First-principles data

r2SCAN meta-GGA predicts that AuNi$_3$Sn$_3$ intermetallic (space group Cm, #8) has a density of states N(E) averaged over approximately E$_F$ ± 0.2 eV of 0.440 states/eV per atom. HSE06 hybrid DFT predicts that indium selenide (In$_2$Se) (space group P6$_3$/mmc, #194) has a theoretical E$_g$ of 0.00 eV. Stillinger-Weber (force field) gives mercury sulfide (HgS) (space group R3m, #160) a volume of 25.1 Å³/atom. Experiment gives HgS (F-43m) a volume of 25.05 Å³/atom (diffraction). PBE+U predicts that DyEu2Fe6Sn5 (space group Immm) has a ΔH$_f$ of -0.17 eV/atom. r2SCAN meta-GGA predicts that Mn$_3$STe$_2$ (space group P3m1, #156) has a magnetic moment per atom of 2.49 μB per atom. rVV10 predicts that VW2Se6 (space group P-31m) has a ΔH$_f$ of -0.36 eV/atom. r2SCAN meta-GGA gives HfAuGeSi (space group P4/nmm) a volume of 17.3 Å³/atom. r2SCAN meta-GGA gives Mo4N3 (space group C2/m) a density of states N(E) averaged over approximately E$_F$ ± 0.2 eV of 0.353 states/eV per atom, a Voigt–Reuss–Hill shear modulus of 156.6 GPa, a Young's modulus E in the Hill approximation of 406.1 GPa, a polycrystalline Poisson's ratio ν (Hill average) of 0.296, a longitudinal sound velocity v$_l$ (polycrystalline) of 7.626 km s⁻¹ and a shear sound speed (polycrystalline) of 4.102 km s⁻¹. PBEsol+SOC predicts that Mn$_2$CuIn intermetallic (space group F$\bar{4}$3m, #216) has a magnetic moment per atom of 0.07 μB per atom. HSE06 hybrid DFT gives ZrTaV$_4$ intermetallic (space group Cm, #8) a ΔH$_f$ of -0.02 eV/atom. BEEF-vdW predicts that CuGeO$_3$ (space group P2$_1$/c, #14) has a density of states N(E) averaged over approximately E$_F$ ± 0.4 eV of 0.461 states/eV per atom. BLYP predicts that Ti$_2$V$_2$CN$_3$ (space group Cmmm, #65) has a density of states N(E) averaged over approximately E$_F$ ± 0.2 eV of 0.544 states/eV per atom. DFT (PBEsol) predicts that ruthenium palladium antimonide (RuPdSb) (space group F$\bar{4}$3m, #216) has a ΔH$_f$ of -0.02 eV/atom. PET-OMat-S (machine-learned potential) gives zirconium tantalum chromium carbide (ZrTaCrC) (space group P$\bar{6}$m2, #187) a volume of 14.6 Å³/atom. DFT (PBEsol) predicts that scandium tin carbide (Sc$_3$SnC$_2$) (space group P6$_3$/mmc, #194) has a stiffness matrix element C33 of 184.2 GPa, a stiffness matrix element C44 of 56.95 GPa, a polycrystalline Poisson's ratio ν (Hill average) of 0.316, a longitudinal sound velocity v$_l$ (polycrystalline) of 5.767 km s⁻¹, a shear sound speed (polycrystalline) of 2.992 km s⁻¹ and a Θ$_D$ (elastic) of 394.3 K. DFT-LDA gives wurtzite HgSe (space group P63mc) a volume of 28.2 Å³/atom. Experimentally, HgSe (F-43m) has a volume of 28.15 Å³/atom (diffraction). HSE06 hybrid DFT predicts that lanthanum cadmium platinum oxide (La$_2$CdPtO$_6$) (space group R$\bar{3}$, #148) (-2.4% uniaxial strain along [1-100]) has a cell parameter along the c axis of 13.94 Å, a density ρ of 8.243 g/cm^3, an avg. NN distance r$_{NN}$ of 2.101 Å, a shortest La–neighbor distance in the first coordination shell of 2.358 Å, a largest La–ligand distance in the first coordination shell of 2.823 Å and a strain averaged over the two transverse directions of 1.197 %. DFT-LDA predicts that lead silicide (Pb$_4$Si$_3$) (space group R3m, #160) has a theoretical E$_g$ of 0.00 eV. SevenNet-l3i5 (machine-learned potential) gives Mg3LaPr2Ag3 (space group Amm2) a bulk modulus B$_0$ of 50 GPa. DFT-LDA gives MoSTe (space group P6$_3$mc, #186) a theoretical minimum direct band gap of 1.274 eV. vdW-DF-cx predicts that manganese fluoride (MnF$_3$) (space group Pm$\bar{3}$m, #221) (spins alternating (001) planes) has a density of states N(E) averaged over approximately E$_F$ ± 0.4 eV of 0.209 states/eV per atom and a maximum local spin moment of 3.575 μ_B. Measurements on MnF3 (monoclinic, C2/c) find an ordered moment of 4 μB (for Mn, 4.2 K). DFT (PBEsol) predicts that Pb$_4$SnSe$_2$Te$_3$ (space group R$\bar{3}$m, #166) (+1.5% biaxial strain in the (0001) plane) has a volume of 31.3 Å³/atom. MACE-MPA-0 (machine-learned potential) predicts that GePtO$_4$ (space group I4$_1$md, #109) has a stiffness matrix element C44 of 90.58 GPa, a polycrystalline Poisson's ratio ν (Hill average) of 0.334, a longitudinal sound velocity v$_l$ (polycrystalline) of 5.574 km s⁻¹, a shear sound speed (polycrystalline) of 2.786 km s⁻¹ and a Θ$_D$ (elastic) of 423.4 K. r2SCAN meta-GGA gives anatase (TiO$_2$) (-1.5% uniaxial strain along [100]) a median energy of optical excitations of 5.932 eV, an E$_{strain}$ of 2.179 meV per atom and a uniaxial stress (tension positive) of -3.933 GPa. r2SCAN meta-GGA predicts that potassium silver oxide (KAgO$_2$) (space group Pmmm, #47) has an average electron effective mass of 0.77 m_0. optB86b-vdW predicts that barium nickel zinc silicide (Ba$_2$NiZn$_3$Si$_2$) (space group P3m1, #156) (remark: doubtful: it includes the strain energy of another functional's geometry) has a ΔH$_f$ of -0.27 eV/atom. r2SCAN+rVV10 gives Pb$_2$Li$_2$STeF$_2$ (space group P4mm, #99) (on the lattice of Ba2Li2STeF2) an avg. NN distance r$_{NN}$ of 2.574 Å and an average distance from the Pb site to its 4 nearest neighbors of 2.596 Å. MACE-MPA-0 (machine-learned potential) predicts that iron cadmium silicide (Fe$_2$CdSi) (space group P4/mmm, #123) has a ΔH$_f$ of -0.01 eV/atom. PET-OMat-S (machine-learned potential) predicts that Pd$_5$AuBi$_4$ intermetallic (space group Immm, #71) (at 4 GPa) has a volume of 21.0 Å³/atom. DFT (PBEsol) predicts that FeCo9Pd2 (space group P3m1) has a magnetic moment per atom of 1.50 μB per atom. WC predicts that V$_2$Cu intermetallic (space group Fmmm, #69) has a theoretical E$_g$ of 0.00 eV. HSE06+D3(BJ) gives C10H4Cl5NO2S (space group P-1) (-3% uniaxial strain along [001]) a lowest optical-branch frequency at the BZ center (negative for an imaginary mode) of 30.51 cm⁻¹.